TiHfSi4 (space group F222) / PBEsol (remark: doubtful: it includes the strain energy of another functional's geometry) / formation energy per atom -0.61 eV per atom
Rh4PdNiS8 (space group F-43m), at 6 GPa / r2SCAN / DOS within ~0.4 eV of EF 0.564 states/eV per atom
AlScYN3 (space group P3m1) / r2SCAN / theoretical band-gap energy 0.73 eV
PbSiO3 (space group R32) / MACE-MPA-0 (machine-learned potential) / average volume per atom 11.9 A^3/atom [experiment: PbSiO3 (P2/c): volume 14.79 Å³/atom (diffraction)]
NiPtFe (space group P3m1), +2% biaxial strain in the (0001) plane / r2SCAN / DOS within ~0.2 eV of EF 0.828 states/eV per atom / mean Fermi speed 4.076 10⁵ m/s / spin polarization P close to the Fermi level -60.24 % / max. atomic spin moment ms 3.098 Bohr magnetons
AgSn (space group P3m1) / PBEsol / average volume per atom 21.3 A^3/atom
cubic CsO4Cl / PBE+D3(BJ) / average volume per atom 20.9 A^3/atom [experiment: volume 21.01 Å³/atom (diffraction)]
B4N3As (space group Pmm2) / LDA (remark: doubtful: it includes the strain energy of another functional's geometry) / formation energy per atom -0.39 eV per atom
Ag2InGaS4 (space group I-4), +1.8% shear strain between [001] and [100] / HSE06@PBE / theoretical band-gap energy 1.66 eV
AlIn4BAs6 (space group P3m1) / PET-OMAD-S (machine-learned potential) / Voigt–Reuss–Hill shear modulus 24.39 GPa / polycrystalline Young's modulus (Hill) 64.48 GPa / C11 86.72 GPa / C12 47.05 GPa / C13 37.50 GPa / C33 128.8 GPa
Pb3La5Br (space group P63/mcm), on the lattice of La5Pb3Cl / PBEsol / theoretical band-gap energy 0.00 eV
Hf3Si3N8 (space group Pm) / PET-MAD-S 1.6 (machine-learned potential) (remark: without LO-TO splitting) / highest optical phonon frequency at Γ 1015 cm-1
In4TeSe2S (space group P3m1) / PBE+D3 / average volume per atom 30.9 A^3/atom
tetragonal GeO2, -3% biaxial strain in the (001) plane, other dimensions held / PBE / mean NN distance 1.876 Å / shortest bond length from O to its first coordination sphere 1.876 Å / distance from oxygen to the furthest atom in its first coordination sphere 1.886 Å
ZrTiC2 (space group P4/mmm) / LDA / formation energy per atom -0.88 eV per atom
InScY2N4 (space group R-3m) / PBE / theoretical band-gap energy 0.86 eV
alpha-Hf, -0.75% biaxial strain in the (10-10) plane / PET-OMAD-S (machine-learned potential) / ΔE vs. the undeformed cell 1.427 meV/atom / average in-plane normal stress (+ tensile, − compressive) -1.380 GPa
Zn2CoMg2O5 (space group R-3m) / PBE+U / average volume per atom 9.9 A^3/atom
Ba2FeTaO6 (space group Fm-3m) / PBE (remark: doubtful: the gap is so narrow that the bands may be inverted) / me* 0.73 m0
WSeTe (space group P3m1) / MS2 / theoretical direct band gap 0.742 eV
GaInAsSb (space group P3m1), +4.5% shear strain between [0001] and [1-100] / PBEsol (remark: doubtful: the gap is so narrow that the bands may be crossed or inverted) / theoretical direct band gap 0.077 eV
HfZrMo2N4 (space group P-6m2), +2% biaxial strain in the (0001) plane / PET-OMat-S (machine-learned potential) / ΔE vs. the undeformed cell 14.93 meV/atom / average in-plane normal stress (+ tensile, − compressive) 10.50 GPa
KZnFeF6 (space group Imma) / PBE+U / formation energy per atom -2.76 eV per atom
Mn4PbSrO6 (space group Cmmm) / PBE / DOS within ~0.4 eV of EF 0.359 states/eV per atom / spin polarization P close to the Fermi level -9.41 % / max. atomic spin moment ms 3.601 Bohr magnetons